rhombohedral ZnIn$_{2}$S$_{4}$
functional: rev-vdW-DF2
volume: 23 Å³ per atom
measured: volume = 22.65 Å³/atom (diffraction)

SnPbGeSiO$_{8}$ (P2)
functional: DFT-PBE
volume: 11 Å³ per atom

Ti$_{5}$Al (P$\bar{6}$2m)
functional: MACE-MPA-0 (machine-learned potential)
volume: 17 Å³ per atom

Ag3NbTe2S2 (Cmm2)
functional: PET-OMAD-S (machine-learned potential)
volume: 28 Å³ per atom